r²SCAN run on CTaW₂ [R3̄m, No. 166], Al substitutional on Ta, site fraction 1/7 finished: cell length a = 3.025 angstrom, cell length c = 21.07 angstrom, ⟨d⟩ from the doped site to its 12 NNs = 2.942 angstrom, ΔV_atom/V_atom = -0.893 %
r²SCAN run on Ge₂SnTe₃ [Cm, No. 8], Sb substitutional on Sn, site fraction 1/4 finished: cell length a = 7.758 angstrom, cell parameter along the b axis = 4.267 angstrom
PBE+D3(BJ) run on rhombohedral Bi2Se3 [R-3m], Cl substituting for Se (6-fold site), 16.7% Cl finished: cell length a = 4.225 angstrom, cell length c = 27.87 angstrom, ⟨d⟩ from the doped site to its 6 NNs = 3.161 angstrom, ΔV_atom/V_atom = 1.865 %
PBEsol run on Al₂O₃ [R3m, No. 160] finished: cell length a = 3.020 angstrom, cell length c = 17.34 angstrom, crystal density = 3.708 g/cm³, mean nearest-neighbour distance = 1.870 angstrom, shortest interatomic contact = 1.744 angstrom; vs measured: Al2O3 (phase not stated): density = 3.99 g/cm³ (298 K)
PBE run on Co [Fm3̄m, No. 225], substitutional Al impurity, site fraction 1/27 finished: cell length a = 3.523 angstrom, ⟨d⟩ from the doped site to its 12 NNs = 2.533 angstrom, ΔV_atom/V_atom = 0.686 %
r²SCAN run on Pb₅S₄Se₂Sn [P2/m, No. 10] finished: cell length a = 6.029 angstrom, cell parameter along the b axis = 6.028 angstrom, cell length c = 9.498 angstrom
r²SCAN run on CO₂ [P3₁21, No. 152], Al substitutional on C, site fraction 1/18 finished: cell length a = 4.123 angstrom, cell length c = 4.629 angstrom, ⟨d⟩ from the doped site to its 4 NNs = 1.692 angstrom, ΔV_atom/V_atom = 4.750 %
PBE run on C₃Ge₃NbSi₅ [P3m1, No. 156], N substitutional on C (site 3 of 3), 8.33% N-doped finished: cell length a = 3.484 angstrom, cell length c = 18.29 angstrom, ⟨d⟩ from the doped site to its 4 NNs = 2.113 angstrom, ΔV_atom/V_atom = 0.961 %
r²SCAN run on α-Sc finished: cell length a = 3.329 angstrom, cell length c = 5.192 angstrom, crystal density = 2.997 g/cm³, mean nearest-neighbour distance = 3.230 angstrom, mean Sc–neighbor distance (12 nearest neighbors) = 3.279 angstrom; vs measured: a = 3.31, c = 5.28 Å (hexagonal), density = 2.99 g/cm³ (α, 293 K)
PBEsol run on MnP-type NiSi [Pnma] finished: cell length a = 5.113 angstrom, cell parameter along the b axis = 3.355 angstrom, cell length c = 5.503 angstrom, crystal density = 6.106 g/cm³, mean nearest-neighbour distance = 2.264 angstrom, shortest interatomic contact = 2.264 angstrom; vs measured: a = 5.186, b = 3.331, c = 5.625 Å (powder X-ray diffraction, on the paper's own axes), density = 5.86 g/cm³ (B31 (MnP type))
PBE run on sinoite (N₂OSi₂), Ge substitutional on Si, site fraction 1/12 finished: cell length a = 9.004 angstrom, cell parameter along the b axis = 5.569 angstrom, cell length c = 4.919 angstrom, ⟨d⟩ from the doped site to its 4 NNs = 1.818 angstrom, ΔV_atom/V_atom = 1.302 %
PBE run on CrHf₂N₃ [P3̄m1, No. 164], Zr substitutional on Hf, 12.5% Zr-doped finished: cell length a = 3.171 angstrom, cell length c = 7.408 angstrom, ⟨d⟩ from the doped site to its 6 NNs = 2.277 angstrom, ΔV_atom/V_atom = 0.305 %
LDA run on BGaP₂ [R3m, No. 160], Al substitutional on Ga, site fraction 1/7 finished: cell length a = 3.487 angstrom, cell length c = 17.51 angstrom, ⟨d⟩ from the doped site to its 4 NNs = 2.266 angstrom, ΔV_atom/V_atom = 0.229 %
PBEsol run on γ-AlLiO₂ finished: cell length a = 5.176 angstrom, cell length c = 6.265 angstrom; vs measured: a = 5.181, c = 6.309 Å (γ-NaAlO2 type)
r²SCAN run on Mg2Zn4S3Te3 [Cm], In substituting for Zn (next to 1 S and 3 Te), 1 in 12 finished: cell length a = 7.241 angstrom, cell parameter along the b axis = 12.54 angstrom, cell length c = 6.823 angstrom, ⟨d⟩ from the doped site to its 4 NNs = 2.687 angstrom, ΔV_atom/V_atom = 2.412 %
PBE+D3(BJ) run on beta-HfIN finished: cell length a = 3.674 angstrom, cell length c = 31.20 angstrom, crystal density = 8.726 g/cm³, mean nearest-neighbour distance = 2.441 angstrom, average interlayer distance d = 10.40 angstrom; vs measured: a = 3.689, c = 31.329 Å (single crystal, single-crystal X-ray diffraction)